Computed values

Experiment gives CaSnO3 (Pm-3m) a volume of 10.97 Å³/atom (diffraction). According to PBEsol, CaSnO3 [Cmcm] has a volume of 12.2 Å³/atom.